First-principles data

With PBEsol, we obtain for MgCd2SeTe2 (Immm) a lattice constant a of 4.144 Å, a lattice parameter b of 5.816 Å, a lattice constant c of 12.50 Å, a theoretical density of 6.431 g/cm^3 and an average nearest-neighbor distance of 2.867 Å.
Calculations on BaSr3Pt4Te4 (C2/m) with r²SCAN yield a lattice constant a of 19.41 Å, a lattice parameter b of 4.621 Å, a lattice constant c of 7.999 Å, a theoretical density of 8.589 g/cm^3, an average nearest-neighbor distance of 2.917 Å and a cell angle beta (conventional cell) of 114.3 °.
With PBEsol, we obtain for Fe2Co (P-3m1) (+2.4% biaxial strain parallel to (0001)) a lattice constant a of 4.049 Å, a lattice constant c of 2.403 Å, a theoretical density of 8.305 g/cm^3, an average nearest-neighbor distance of 2.403 Å, a min. Co–1NN distance of 2.403 Å and a longest Co–neighbour distance in the first coordination sphere of 2.466 Å.
Calculations on chalcopyrite CdSnP2 (I-42d) (+3% biaxial strain in the (001) plane) with HSE06 yield a lattice constant a of 6.110 Å, a lattice constant c of 11.18 Å, a theoretical density of 4.663 g/cm^3, an average nearest-neighbor distance of 2.552 Å, a min. Cd–1NN distance of 2.617 Å and a longest Cd–neighbour distance in the first coordination sphere of 2.617 Å. As measured, unstrained CdSnP2 (I-42d) has a = 5.9 Å. As measured, unstrained CdSnP2 (chalcopyrite, I-42d) has a density of 4.853 g/cm³ (X-ray).
With PBEsol, we obtain for Ti3Au2In (P4/mmm) (under 4 GPa pressure) a lattice constant a of 2.901 Å, a lattice constant c of 11.82 Å, a theoretical density of 10.89 g/cm^3, an average nearest-neighbor distance of 2.809 Å, a min. In–1NN distance of 2.901 Å and a longest In–neighbour distance in the first coordination sphere of 2.941 Å.
Calculations on 1:2 ordered perovskite barium nickel niobate (under uniaxial strain of -2.25% in the [11-20] direction) with r²SCAN yield a lattice constant a of 5.756 Å, a lattice constant c of 7.111 Å, a theoretical density of 6.613 g/cm^3, an average nearest-neighbor distance of 2.143 Å, a min. Ba–1NN distance of 2.815 Å and a longest Ba–neighbour distance in the first coordination sphere of 2.909 Å. Experimentally, unstrained Ba3NiNb2O9 (P-3m1) has a = 5.751 Å (powder). Experimentally, unstrained Ba3NiNb2O9 (1:2 ordered hexagonal perovskite, P-3m1) has a density of 6.554 g/cm³ (theoretical density from lattice parameters).
With r²SCAN, we obtain for In2B2As3Sb (Fmm2) (under 0.5 GPa pressure) a lattice constant a of 7.615 Å, a lattice parameter b of 7.706 Å, a lattice constant c of 11.73 Å, a theoretical density of 5.767 g/cm^3, an average nearest-neighbor distance of 2.298 Å and a min. B–1NN distance of 2.140 Å.
Calculations on C2ZnN2 (I-42d) with HSE06+D3 yield a lattice constant a of 8.994 Å, a lattice constant c of 10.55 Å, a theoretical density of 1.828 g/cm^3, an average nearest-neighbor distance of 1.320 Å, a min. N–1NN distance of 1.155 Å and a longest N–neighbour distance in the first coordination sphere of 1.155 Å. When C2ZnN2 (phase not stated) is measured, the density is 1852 kg/m³ (298 K).
With HSE06, we obtain for Ag2HfS2Se (C2/m) (under uniaxial strain of +1% in the [010] direction) a lattice constant a of 19.52 Å, a lattice parameter b of 3.887 Å, a lattice constant c of 7.350 Å, a theoretical density of 6.401 g/cm^3, an average nearest-neighbor distance of 2.475 Å and a min. Se–1NN distance of 2.565 Å.
Calculations on PuIr2Si2 (P4/nmm) with PBEsol (remark: not the ground state) yield a lattice constant a of 4.089 Å, a lattice constant c of 9.840 Å, a theoretical density of 13.82 g/cm^3, an average nearest-neighbor distance of 2.532 Å, a min. Si–1NN distance of 2.368 Å and a longest Si–neighbour distance in the first coordination sphere of 2.414 Å.
With HSE06+D3, we obtain for chlorine (Cmce) a lattice constant a of 6.738 Å, a lattice parameter b of 4.467 Å, a lattice constant c of 8.390 Å, a theoretical density of 1.865 g/cm^3, an average nearest-neighbor distance of 1.971 Å and a min. Cl–1NN distance of 1.971 Å. Measurements on it find a = 6.223, b = 4.456, c = 8.178 Å (100 K, diffraction, on the paper's own axes) and a density of 2.038 g/cm³ (solid, 172.17 K, solid at melting point).
Calculations on H2CdF4 (C2/m) (under 5 GPa pressure) with PBEsol yield a lattice constant a of 9.341 Å, a lattice parameter b of 3.825 Å, a lattice constant c of 3.792 Å, a theoretical density of 4.738 g/cm^3, an average nearest-neighbor distance of 1.298 Å and a min. Cd–1NN distance of 2.264 Å.
Calculations on ScRhCoSi2 (C2) (under uniaxial strain of -1% in the [100] direction) with r²SCAN yield a lattice constant a of 5.426 Å, a lattice parameter b of 16.41 Å, a lattice constant c of 5.551 Å, a theoretical density of 6.077 g/cm^3, an average nearest-neighbor distance of 2.390 Å and a min. Si–1NN distance of 2.217 Å.
With r²SCAN+D3(BJ), we obtain for HfTaW6S12Se4 (Imm2) (under 2 GPa pressure) a lattice constant a of 3.232 Å, a lattice parameter b of 48.94 Å, a lattice constant c of 5.595 Å, a theoretical density of 8.117 g/cm^3, an average nearest-neighbor distance of 2.450 Å and a min. Se–1NN distance of 2.543 Å.
With r²SCAN+D3(BJ), we obtain for Pt2PdSe6 (P-31m) a lattice constant a of 6.487 Å, a lattice constant c of 5.023 Å, a theoretical density of 8.804 g/cm^3, an average nearest-neighbor distance of 2.513 Å, a min. Pt–1NN distance of 2.511 Å and a longest Pt–neighbour distance in the first coordination sphere of 2.511 Å.
Calculations on TaNbPd (P4/nmm) with r²SCAN yield a lattice constant a of 3.291 Å, a lattice constant c of 9.389 Å, a theoretical density of 12.42 g/cm^3 and an average nearest-neighbor distance of 2.748 Å.
Calculations on Sn2SeSO10 (C2) with HSE06 yield a lattice constant a of 7.041 Å, a lattice parameter b of 8.561 Å, a lattice constant c of 7.149 Å, a theoretical density of 4.333 g/cm^3, an average nearest-neighbor distance of 1.655 Å and a cell angle beta (conventional cell) of 115.3 °.
With r²SCAN, we obtain for TiMo2Al2 (P4/mbm) a lattice constant a of 6.753 Å, a lattice constant c of 3.391 Å, a theoretical density of 6.309 g/cm^3 and an average nearest-neighbor distance of 2.527 Å.
With r²SCAN, we obtain for BaVAs2O8 (C2/m) a lattice constant a of 8.209 Å, a lattice parameter b of 5.445 Å, a lattice constant c of 7.778 Å, a theoretical density of 4.471 g/cm^3, an average nearest-neighbor distance of 1.795 Å and a cell angle beta (conventional cell) of 95.11 °.
Calculations on Fe3NiSi4 (R3) (under 7.5 GPa pressure) with PBEsol yield a lattice constant a of 6.165 Å, a lattice constant c of 7.636 Å, a theoretical density of 6.711 g/cm^3, an average nearest-neighbor distance of 2.261 Å, a min. Fe–1NN distance of 2.249 Å and a longest Fe–neighbour distance in the first coordination sphere of 2.712 Å.
With r²SCAN, we obtain for tetragonal CaTiO3 (I4/mcm) (-3% biaxial strain in the (001) plane) a lattice constant a of 5.211 Å, a lattice constant c of 7.955 Å, a theoretical density of 4.179 g/cm^3, an average nearest-neighbor distance of 2.023 Å, a min. Ti–1NN distance of 1.906 Å and a longest Ti–neighbour distance in the first coordination sphere of 1.989 Å. In experiments on unstrained CaTiO3 (Pnma), the density is 4.1 g/cm³ (293 K). In experiments on unstrained CaTiO3 (tetragonal, I4/mcm), a = 5.498, c = 7.783 Å (high-temperature phase, between 1498 and 1634 K).
With HSE06, we obtain for NaSr2Pb2B3N6 (Fmmm) a lattice constant a of 7.558 Å, a lattice parameter b of 10.63 Å, a lattice constant c of 10.73 Å, a theoretical density of 5.613 g/cm^3 and an average nearest-neighbor distance of 1.810 Å.
With HSE06, we obtain for ZnInAsSe (R3m) (+4.5% biaxial strain in the (0001) plane) a lattice constant a of 4.390 Å, a lattice constant c of 19.91 Å, a theoretical density of 5.007 g/cm^3, an average nearest-neighbor distance of 2.546 Å, a min. As–1NN distance of 2.445 Å and a longest As–neighbour distance in the first coordination sphere of 2.654 Å.
Calculations on Co5NiO8 (R3m) with PBE+U yield a lattice constant a of 5.730 Å and a lattice constant c of 14.21 Å.